Calculated properties

Ag in Im-3m was studied in LAK, where its computed band gap equals 0.00 eV. Experiment gives Ag (Fm-3m) a band gap of 0 eV (a metal, no gap). Within r2SCAN+rVV10, trigonal selenium (+1% biaxial strain parallel to (0001)) is found to have an energy relative to the unstrained cell of 0.157 meV/atom and a mean in-plane stress, positive in tension of 0.204 GPa.